Computed values

Q: What does LDA give for C6H4F4Br2P2 (P-1, no. 2)?
A: The theoretical minimum direct band gap is 3.005 eV.

Task: estimate the optB86b-vdW+SOC result for the Co-Cu-Al compound CoCuAl2 (P4/mmm, no. 123) (lattice fixed to that of RuCuAl2).
Answer: DOS within ~0.2 eV of E_F 0.382 states/eV per atom, maximum spin magnetic moment on a single atom 0.634 Bohr magnetons and magnitude of the largest atomic orbital magnetic moment 0.029 Bohr magnetons

Task: estimate the HSE06 result for Y2S2Te (I4/mmm, no. 139) (lattice fixed to that of Bi2S2Te).
Answer: absorption edge at α = 10 μm⁻¹ 2.429 eV, spectral reflectance at 589 nm 28.73 %, 589 nm refractive index 3.250, optical extinction coefficient at a wavelength of 589 nm 0.421, 193 nm refractive index 1.601 and optical extinction coefficient at a wavelength of 193 nm 1.445

Task: estimate the HSE06 result for the Ta-W-Cr compound Ta3W3Cr2 (Immm, no. 71) (lattice fixed to that of Ta3W3Mo2).
Answer: theoretical band gap 0.00 eV

Q: What does HSE03 give for the Ti-Ir-Ni compound Ti4IrNi3 (R-3m, no. 166) ((0001)-plane biaxial strain: -0.8%)?
A: The average volume per atom is 13.7 Å³/atom.

Q: What does mBJ give for InB4PSb4 (I-4, no. 82)?
A: The harmonic mean of the directional hole effective masses is 0.278 m0.

Q: What does r²SCAN give for ScHfN (scandium hafnium nitride) (P-6m2, no. 187) (at p = 10 GPa)?
A: The average volume per atom is 14.5 Å³/atom.

Q: What does PBEsol give for Rh5Cu3 (Cmmm) (remark: without LO-TO splitting)?
A: The top zone-centre optical mode is 251 cm-1.

Task: estimate the r²SCAN result for the Ag-Au-Al compound Ag3Au5Al6 (Amm2, no. 38) (at p = 5 GPa).
Answer: longest Al–X distance (X = first-shell neighbor) 3.392 Å and relative volume change -3.870 %

Task: estimate the LAK result for the Ta-Pd compound Ta3Pd2 (I4/mmm, no. 139) (remark: doubtful: it includes the strain energy of another functional's geometry).
Answer: heat of formation -0.22 eV/atom

Q: What does HSE06 give for CaCu2O3 (calcium copper oxide) (Pmmn, no. 59) ((001)-plane biaxial strain: +1%)?
A: The theoretical band gap is 0.00 eV.

Task: estimate the r²SCAN result for HgMoO4 (mercury molybdenum oxide) (P2/c, no. 13).
Answer: average volume per atom 13.1 Å³/atom
In the lab, HgMoO4 (C2/c) shows a volume of 13.58 Å³/atom (diffraction).

Q: What does PBEsol give for VTi2Si3C6 (P3m1) (at 6 GPa)?
A: The DOS within ~0.4 eV of E_F is 0.296 states/eV per atom.

Task: estimate the PBEsol result for Ti2CrIr2CuGa2 (P-4m2, no. 115) (ε_[100] = +1%, uniaxial).
Answer: average volume per atom 13.7 Å³/atom

Task: estimate the GW (G0W0@PBE) result for CsCl-type CoGa.
Answer: theoretical band gap 0.00 eV

Q: What does HSE06 give for La3Li3Bi4 (I-43d)?
A: The theoretical band gap is 0.57 eV.